Computed values

Crystal & Symmetry & Case & Functional & Calculated VBM–CBM gap [eV] & lab value \\
\hline
hexagonal RuPBr & #187 & pressure: 1 GPa & DFT-LDA & 0.0 & - \\
β-quartz SiO2 & - & - & AM05 & 5.7 & SiO2 (quartz, P3121): band gap 9.0 eV (approximate) \\
rhombohedral TiSc2SrO6 & #155 & - & AM05 & 2.3 & - \\
rhombohedral MgGeN2 & #160 & +1.6% biaxial strain parallel to (0001), zero out-of-plane strain & BLYP & 0.2 & MgGeN2 (Pna21): band gap 4.28 eV (film, optical transmittance) \\
Cu6InSn & P4/mmm & +1% biaxial strain in the (001) plane, other dimensions held & PBE+D3(BJ) & 0.0 & - \\
AgInSn & Imm2 & - & SCAN & 0.0 & - \\
hexagonal In2ZnGeO6 & #187 & at the lattice parameters of ZnIn2SnO6 & HSEsol & 0.4 & - \\
trigonal HfSiO4 & #150 & - & PBE0 & 7.0 & HfSiO4 (amorphous): band gap 6.0 eV \\